First-principles data

Crystal  Space group  Case  Functional  Remark  Result  observed
cadmium thiogallate (CdGa$_{2}$S$_{4}$)  -  -  PBE+D3  -  K$_{0}$ 42 GPa  -
Pd2GaAl3  Fmm2  -  PET-OMat-S (machine-learned potential)  -  K$_{0}$ 97 GPa  -
monoclinic ZrNbNO$_{3}$  P2$_{1}$, No. 4  -  MACE-MPA-0 (machine-learned potential)  -  minimum optical phonon frequency ω$_{min}$ at the Γ point (imaginary modes negative) 116.3 cm-1  -
rhombohedral Au$_{4}$C$_{3}$  R$\bar{3}$m, No. 166  -  PBE+D3  -  near-Fermi-level density of states (DOS, window half-width ≈ 0.2 eV) 0.429 states/eV per atom  -
monoclinic Cu$_{2}$GaAlO$_{4}$  C2/m, No. 12  -  DFT-PBEsol  -  mean atomic volume 10 Å³/atom  -
CuAu-ordered Ga$_{2}$AsSb  -  -  DFT (LDA)  -  mean atomic volume 25 Å³/atom  -
monoclinic Hf$_{3}$NbN$_{4}$  C2/m, No. 12  C2/m chemical order, 46% hetero-pairs  DFT-PBE  -  enthalpy of formation -1.6 eV/atom  -
monoclinic TaNb$_{3}$N$_{4}$  C2, No. 5  C2 chemical order, 38% hetero-pairs  LDA (VWN)  -  near-Fermi-level density of states (DOS, window half-width ≈ 0.4 eV) 0.117 states/eV per atom  -
tetragonal La$_{2}$PbSnO$_{6}$  P4/mmm, No. 123  -  SevenNet-l3i5 (machine-learned potential)  without LO-TO splitting  highest phonon wavenumber at q = 0 (without LO–TO splitting) 646 cm-1  -
rhombohedral MgCd$_{2}$Zn$_{2}$S$_{5}$  R3m, No. 160  -  PBE+D3(BJ)  doubtful; without LO-TO splitting  highest phonon wavenumber at q = 0 (without LO–TO splitting) 386 cm-1  -
trigonal WMoS$_{3}$Se  P3m1, No. 156  under biaxial strain of +0.5% in the (0001) plane  PBE+D3(BJ)  -  minimum optical phonon frequency ω$_{min}$ at the Γ point (imaginary modes negative) 31.08 cm-1  -
monoclinic Cd$_{4}$SSe$_{2}$Te  Cm, No. 8  ε_[010] = -3%, uniaxial  Stillinger-Weber (force field)  -  E(ε) − E(0) 5.841 meV atom⁻¹; uniaxial normal stress (compression negative) -2.230 GPa  -
rhombohedral ScBi$_{2}$FeO$_{6}$  R3, No. 146  ε_[0001] = -1.5%, uniaxial  DFT-PBEsol  not the ground state  minimum optical phonon frequency ω$_{min}$ at the Γ point (imaginary modes negative) 84.38 cm-1  -
cubic CsRbAgAuCl$_{6}$  F$\bar{4}$3m, No. 216  -  TPSS  -  near-Fermi-level density of states (DOS, window half-width ≈ 0.2 eV) 0.246 states/eV per atom  -
hcp Y  P63/mmc  -1.5% uniaxial strain along [11-20]  MEAM (force field)  -  E(ε) − E(0) 1.498 meV atom⁻¹; uniaxial normal stress (compression negative) -0.975 GPa  -
tetragonal RbLiS  P4/nmm, No. 129  -  PBEsol+D3(BJ)  -  mean atomic volume 21 Å³/atom  volume = 23.67 Å³/atom (diffraction)
β-Si3N4  P63/m  -  DFT-PBEsol  without LO-TO splitting  highest phonon wavenumber at q = 0 (without LO–TO splitting) 1040 cm-1  highest zone-centre phonon = 1047 cm⁻¹ (Raman)
1T-LiVS$_{2}$  -  -  DFT (r2SCAN)  not the ground state  enthalpy of formation -1.4 eV/atom  -
hexagonal Pd$_{4}$GeSi  P$\bar{6}$, No. 174  under biaxial strain of -1.5% in the (0001) plane  MACE-MPA-0 (machine-learned potential)  -  E(ε) − E(0) 3.120 meV atom⁻¹; average in-plane normal stress (+ tensile, − compressive) -2.257 GPa  -
BaMg4Si3  P4/mmm  -  r2SCAN+rVV10  -  mean atomic volume 23 Å³/atom  volume = 22.90 Å³/atom (293 K, diffraction)
trigonal AgGaO$_{2}$  P3m1, No. 156  -  r2SCAN+D4  -  mean atomic volume 13 Å³/atom  AgGaO2 (Pna21): volume = 13.59 Å³/atom (293 K, diffraction)
tetragonal MgCdCu$_{2}$O$_{4}$  P4mm, No. 99  -  SCAN  -  computed E$_{gap}$ 0.0 eV  -
W2Mo2Se7Te  P3m1  -  GFN1-xTB (tight binding)  -  mean atomic volume 19 Å³/atom  -
tetragonal GdCuSb$_{2}$  P4/nmm, No. 129  under biaxial strain of -1% in the (100) plane  CHGNet 0.3.0 (machine-learned potential)  -  mean atomic volume 23 Å³/atom  -